Simulation summary

KNi2S2(101) surface (space group I4/mmm), 3.7 Å thin film
functional: DFT (PBE)
WF: 4.36 eV

VIr3(100) surface (space group I4/mmm), 5.7 Å thin film
functional: optB88-vdW
WF: 4.69 eV

GeSb2Se4(11-20) surface (space group R-3m), 9.7 Å thin film
functional: DFT (PBEsol)
WF: 4.89 eV

Re2AlB2 (space group Cmmm), (110) surface, 5.9 Å film
functional: DFT (PBEsol)
WF: 4.94 eV

CoNiB2(100) surface (space group C2/m), 3.6 Å thin film
functional: DFT (PBEsol)
WF: 5.10 eV

ordered Ta0.5Nb0.5C(11-20) surface (space group P-6m2), 7.6 Å thin film
functional: DFT (PBE)
WF: 3.81 eV

HfZrNbS6 (space group Cm), freestanding sheet, 1-layer
functional: DFT (PBE)
WF: 5.41 eV

2H-VS2, freestanding sheet, 4L
functional: DFT (LDA)
remark: doubtful
WF: 6.31 eV

PdNi4 (space group R-3m), (10-11) surface, 8.9 Å film
functional: DFT (PBE)
WF: 4.78 eV

WP2(010) surface (space group Cmc21), 11.2 Å thin film
functional: rev-vdW-DF2
WF: 5.08 eV

MnCoB4(110) surface (space group Pmm2), 9.4 Å thin film
functional: DFT (r2SCAN)
WF: 5.20 eV

TaS2, freestanding sheet
functional: DFT (PBEsol)
WF: 5.95 eV

ZrSeTe (space group P3m1), freestanding sheet, 1-layer
functional: PBE+D3(BJ)
WF: 4.87 eV

4H-NbSe2 (space group P-6m2), sheet, 1 layer
functional: DFT (PBEsol)
WF: 5.58 eV
measured: NbSe2 (P63/mmc): work function 5.9 eV

GaBi, (110) film, about 9 Å thick, with P for the outermost Bi
functional: DFT (PBE)
remark: doubtful
WF: 4.60 eV

PdNi5(001) surface (space group P2/m), 18.3 Å thin film
functional: vdW-DF-cx
WF: 5.05 eV